Computed values

Compound, Symmetry, Case, Theory, Remark, Result, experimental value
rhombohedral Ti2PtNiSn2, No. 160, -, MACE-MPA-0 (machine-learned potential), without LO-TO splitting, maximum zone-center phonon frequency (no LO-TO splitting) 240 cm-1, -
orthorhombic Si3GeSn2, No. 44, -, MACE-MPA-0 (machine-learned potential), -, bulk modulus B 63 GPa, -
β-tin nitride, -, -, PBEsol, -, ρ 5.899 g/cm³; average nearest-neighbour interatomic distance 2.030 Å; unit-cell edge length a 8.832 Å; c 3.435 Å; ⟨d⟩ from the Sn site to its 4 NNs 2.040 Å, "Sn3N4 (γ, spinel, Fd-3m): density 7.42 g/cm³"
orthorhombic ordered Ta0.5Nb0.5ZrSi2, No. 47, P = 2.5 GPa, PET-OMat-S (machine-learned potential), -, atomic volume 17 Å^3/atom, -
cubic perovskite cesium lead fluoride, -, +1% uniaxial strain parallel to [111], PBE+D3(BJ), -, "strain-induced change in total energy 0.221 meV/atom; uniaxial stress (+ tensile, − compressive) 0.298 GPa", -
In5GaSe6, -, "sheet, -1.5% biaxial strain in its plane", PBEsol, doubtful, E_vac − E_CBM 4.2 eV, -
tetragonal ordered MgS0.5Se0.5, No. 115, -0.8% uniaxial strain parallel to [001], PBE0, -, calculated bandgap energy 4.5 eV, -
monoclinic strontium aluminum tantalate (Sr2AlTaO6), No. 12, +3% uniaxial strain parallel to [010], PBEsol, -, unit-cell edge length a 9.469 Å; b 5.670 Å; c 5.478 Å; ρ 6.633 g/cm³; average nearest-neighbour interatomic distance 2.085 Å; minimum distance from Ta to its nearest neighbors 1.973 Å, -
Sb2Se3, C2/m, -, HSE06, "doubtful: the step to a band edge, which was taken from another method's bands, may not hold here", calculated bandgap energy 0.5 eV, "Sb2Se3 (orthorhombic, Pnma): band gap 1.2 eV"
NiAsSe3, C2/m, -, PBE+D2, -, electronic DOS in a window of about ±0.2 eV centered on the Fermi energy 0.595 states/eV per atom, -
trigonal lanthanum yttrium sulfide (LaYS3), No. 156, "uniaxial [11-20] strain of +1%, laterally clamped", PBEsol, -, average nearest-neighbour interatomic distance 2.767 Å; minimum distance from Y to its nearest neighbors 2.672 Å; d_max from Y to its first coordination shell 2.673 Å, -
trigonal ScGe2SbSe5, No. 156, -, rev-vdW-DF2, -, m_h* (harmonic average over directions) 0.789 mₑ, -
rhombohedral CsPt2Se3, No. 166, +0.5% isotropic strain within the (0001) plane, PET-OMAD-S+D3(BJ) (machine-learned potential), -, "strain-induced change in total energy 0.319 meV/atom; average in-plane normal stress (+ tensile, − compressive) 0.386 GPa", -
tetragonal CoAgAl2, No. 123, -1% uniaxial strain parallel to [001], MACE-MPA-0 (machine-learned potential), -, atomic volume 14 Å^3/atom, -
dhcp aluminum, -, +3% isotropic strain within the (0001) plane, EAM (force field), -, minimum optical phonon frequency ω_min at the Γ point (imaginary modes negative) 69.91 cm-1, -
LiSb2NbO6, P4mm, -, PBE+D3(BJ), without LO-TO splitting, maximum zone-center phonon frequency (no LO-TO splitting) 783 cm-1, -
fluorite-type cobalt disilicide, No. 225, -1% isotropic strain within the (001) plane, PBEsol, -, atomic volume 13 Å^3/atom, unstrained CoSi2 (Fm-3m): volume 12.87 Å³/atom (diffraction)
rhombohedral ScYAl2O6, No. 146, -, MACE-MPA-0 (machine-learned potential), -, minimum optical phonon frequency ω_min at the Γ point (imaginary modes negative) 166.5 cm-1, -
LiNbO2S, Cc, +2.25% biaxial strain in the (001) plane, PBEsol, -, d_max from Nb to its first coordination shell 2.190 Å; ε_zz (z normal to the (001) plane) -2.161 %, -
Hf3Sn, Fm-3m, -, PBE, -, formation enthalpy 0.0 eV/atom, -
rhombohedral ordered GaP0.2As0.8, No. 160, +1% isotropic strain within the (0001) plane, PET-OMat-S (machine-learned potential), -, "strain-induced change in total energy 2.156 meV/atom; average in-plane normal stress (+ tensile, − compressive) 1.432 GPa", -
YGa2, P6/mmm, -, PW91, -, atomic volume 21 Å^3/atom, volume 21.10 Å³/atom (diffraction)
orthorhombic RuNiCu, No. 42, -, PBE, -, ρ 9.822 g/cm³; average nearest-neighbour interatomic distance 2.488 Å; unit-cell edge length a 2.712 Å; b 4.315 Å; c 12.91 Å; ⟨d⟩ from the Ru site to its 14 NNs 2.731 Å, -
trigonal ordered ZrS0.5Te1.5, No. 164, at the lattice parameters of Mo2STe3, rev-vdW-DF2, -, average nearest-neighbour interatomic distance 2.761 Å; ⟨d⟩ from the Zr site to its 6 NNs 2.798 Å, -
orthorhombic TiGeSi, No. 22, -1% uniaxial strain parallel to [001], PBE, -, "electronic DOS in a window of about ±0.2 eV centered on the Fermi energy 0.362 states/eV per atom; strain-induced change in total energy 1.672 meV/atom; uniaxial stress (+ tensile, − compressive) -3.442 GPa", -
orthorhombic WMoIrCoCu4, No. 38, -0.5% isotropic strain within the (001) plane, r2SCAN, -, d_max from Mo to its first coordination shell 2.749 Å; ε_zz (z normal to the (001) plane) 0.641 %, -
rhombohedral ordered SnSe0.5Te0.5, No. 166, -, MACE-MPA-0 (machine-learned potential), -, atomic volume 30 Å^3/atom, -
delta-tungsten mononitride, No. 187, -2.25% isotropic strain within the (0001) plane, LDA, -, "electronic DOS in a window of about ±0.2 eV centered on the Fermi energy 0.478 states/eV per atom; average band velocity magnitude at E_F 7.598 10⁵ m/s; strain-induced change in total energy 21.65 meV/atom; average in-plane normal stress (+ tensile, − compressive) -17.10 GPa", -
ZrSiC2, P3m1, -, SevenNet-l3i5 (machine-learned potential), -, atomic volume 13 Å^3/atom, -
In2O3, R3m, -, PBE, -, relative total energy (R-3c phase taken as zero) 63.91 meV/atom, -
orthorhombic ordered W0.5Mo0.5GeSi, No. 38, -, PBE, -, unit-cell edge length a 4.641 Å; b 4.648 Å; c 8.075 Å; ρ 9.175 g/cm³; average nearest-neighbour interatomic distance 2.647 Å, -
monoclinic Mg4ZnCdO6, No. 6, "(001)-plane biaxial strain: +1%, cell clamped out of plane", PBE, doubtful, m_h* (harmonic average over directions) 1.628 mₑ, -